Within HSE06, CuInSb (P4/nmm) (on the lattice of AuInSb) is found to have a density of states within about 0.2 eV of the Fermi level of 0.493 states/eV per atom. MnP-type NiSi was studied in LDA, where its density of states within about 0.2 eV of the Fermi level equals 0.272 states/eV per atom. Within HISS, ZrNbRu2 (Fm-3m) is found to have a volume of 16.2 Å³/atom. Within PBEsol, rock-salt BaTe (Fm-3m) (at 2 GPa) is found to have a volume of 39.8 Å³/atom. Experimentally, BaTe (Fm-3m) at ambient pressure has a volume of 42.62 Å³/atom (diffraction).